r2SCAN+rVV10 run on TlICl2 (R-3m) (remark: without LO-TO splitting) finished: highest Γ-point phonon frequency = 264 cm⁻¹
HSE06 hybrid DFT run on HBO2 (Cc) finished: computed Eg = 9.2 eV
r2SCAN meta-GGA run on ScCu2Si2 (I4/mmm) finished: volume per atom = 14 Å3/atom
r2SCAN+rVV10 run on Na2TlNb3O9 (P3c1) finished: volume per atom = 13 Å3/atom
the Bethe-Salpeter equation (on r2SCAN's bands) run on PbCrO4 (I41/amd) finished: Bethe-Salpeter binding energy Eb of the first singlet exciton = 0.459 eV, E(S1) − E(T1) = 571.2 meV
Boltzmann transport at a constant relaxation time (r2SCAN's bands fitted to HSE06's, with spin-orbit coupling) run on In3AsTe3 (R3m), temperature: 300, bands: hse06, doping: 19 finished: Seebeck coefficient at room temperature and an electron concentration of 10¹⁹ cm⁻³ in the constant relaxation time approximation = -104 uV/K, conductivity mass of electrons (n = 10¹⁹ cm⁻³, T = 300 K) = 0.18 m₀, n-type complexity factor Nv*K* at room temperature and n = 10¹⁹ cm⁻³ = 0.9, (S²σ)_max for electron doping (CRTA, τ = 10 fs, T = 300 K) = 1.7 μW/(cm K²), doping-optimised n-type power factor along the most favourable axis at room temperature for a 10 fs scattering time = 2.1 μW/(cm K²), best-to-worst-axis S²σ ratio at room temperature, at the electron concentration that maximises the best-axis S²σ = 1.4
r2SCAN meta-GGA run on CaTm2S4 (Pnma) finished: volume per atom = 23 Å3/atom
r2SCAN meta-GGA run on CdUO4 (Cmmm) finished: volume per atom = 14 Å3/atom; vs observed: volume 14.09 Å³/atom (diffraction)
r2SCAN+rVV10 run on SrV2O6 (C2/m) finished: mean refractive index change per unit pressure = 37.59 10⁻³ per GPa, maximum acousto-optic figure of merit M2 for longitudinal waves = 69.95 10⁻¹⁵ s³/kg, highest value of the Brillouin figure n⁷p²/(ρv) = 782.4 10⁻⁹ m² s/kg
r2SCAN+rVV10 run on La5ZrIn2 (P4/mmm) finished: enthalpy of formation = -0.3 eV atom⁻¹
r2SCAN meta-GGA run on SrIBrF (I4/mmm) finished: magnetization M = 0.0 Bohr magnetons per atom
PBEsol with the coupling to phonons run on ScTiRhPd (F-43m) finished: γ = 20.12 mJ/(mol K²)
r2SCAN meta-GGA run on Li6PbSi (P4/mmm) finished: magnetization M = 0.0 Bohr magnetons per atom
r2SCAN meta-GGA run on Cs3TlF6 (Fm-3m) finished: magnetization M = 0.0 Bohr magnetons per atom
r2SCAN+U run on Ac2CoFeO6 (Fm-3m) finished: magnetization M = 0.0 Bohr magnetons per atom
r2SCAN meta-GGA run on NaCrTe2 (P-3m1) finished: enthalpy of formation = -0.8 eV atom⁻¹